{"formula": "SrMg2Ti2O7", "sg": "Imm2", "xc": "PBEsol", "average volume per atom [Å^3/atom]": 11}
{"formula": "Mg3Pt6CoNi2", "sg": "C2/m", "xc": "HSE06", "remark": "doubtful", "average volume per atom [Å^3/atom]": 15}
{"formula": "HgMn3STe3", "sg": "Amm2", "xc": "vdW-DF2", "remark": "not the ground state", "average volume per atom [Å^3/atom]": 33}
{"formula": "V2CrFe", "sg": "Fm-3m", "xc": "vdW-DF", "average volume per atom [Å^3/atom]": 12}
{"formula": "Eu3Bi2", "sg": "P-3m1", "xc": "PBEsol", "average volume per atom [Å^3/atom]": 36}
{"formula": "PbCd2SeTe2", "sg": "Cm", "case": "under uniaxial strain of +0.75% in the [010] direction", "xc": "LDA", "average volume per atom [Å^3/atom]": 34}
{"formula": "AgLi2LaP2", "sg": "P-3m1", "case": "under uniaxial strain of +3% in the [0001] direction", "xc": "PBEsol+D3(BJ)", "average volume per atom [Å^3/atom]": 17}
{"formula": "Ta2Mo2CN", "sg": "Imm2", "xc": "PET-OMat-S (machine-learned potential)", "average volume per atom [Å^3/atom]": 13}
{"formula": "CaIr2SiPb", "sg": "I4mm", "xc": "N12", "average volume per atom [Å^3/atom]": 19}
{"formula": "SrMn2Sb2", "sg": "P-3m1", "xc": "r²SCAN", "remark": "not the ground state; doubtful: it relaxed to a cell whose proportions differ from the given one's by over 8%", "average volume per atom [Å^3/atom]": 29}
{"formula": "K2SeS", "sg": "P63mc", "xc": "PBEsol", "average volume per atom [Å^3/atom]": 31}
{"formula": "Hf4Sb3AsBi4", "sg": "I4mm", "xc": "optB88-vdW", "average volume per atom [Å^3/atom]": 27}
{"formula": "HfTe", "sg": "I41md", "xc": "MACE-MPA-0 (machine-learned potential)", "average volume per atom [Å^3/atom]": 23}
{"formula": "ZnHfN2", "sg": "I-42d", "xc": "PET-OMat-S (machine-learned potential)", "average volume per atom [Å^3/atom]": 14}
{"formula": "Sr2MgZr3N6", "sg": "C2/m", "xc": "LDA", "average volume per atom [Å^3/atom]": 13}
{"formula": "Hf3Sn", "sg": "Pm-3m", "xc": "rSCAN", "average volume per atom [Å^3/atom]": 22}
{"formula": "SnPb3S3Se", "sg": "Pmmm", "xc": "PBEsol", "average volume per atom [Å^3/atom]": 26}
{"formula": "Hf2ZrIr6Pt3", "sg": "C2/m", "case": "(001) plane strained biaxially by +0.75%", "xc": "MS-B86bl", "average volume per atom [Å^3/atom]": 15}
{"formula": "MgYFe4", "sg": "F-43m", "xc": "rVV10", "average volume per atom [Å^3/atom]": 15}
{"formula": "WCl6", "sg": "R-3", "xc": "r²SCAN+D3(BJ)", "average volume per atom [Å^3/atom]": 26, "measured": "volume 25.50 Å³/atom (diffraction)"}
{"formula": "InAlP2", "sg": "I-42d", "case": "(001) plane strained biaxially by -3%", "xc": "MS-PBEl", "average volume per atom [Å^3/atom]": 23}
{"formula": "Cs2SnBrI3", "sg": "Immm", "xc": "r²SCAN+D3(BJ)-ATM", "average volume per atom [Å^3/atom]": 49}
{"formula": "NaMgTeI", "sg": "P3m1", "xc": "r²SCAN", "average volume per atom [Å^3/atom]": 34}
{"formula": "Pb2H2O2ClBr", "sg": "P3m1", "xc": "PET-MAD-S 1.6 (machine-learned potential)", "average volume per atom [Å^3/atom]": 20}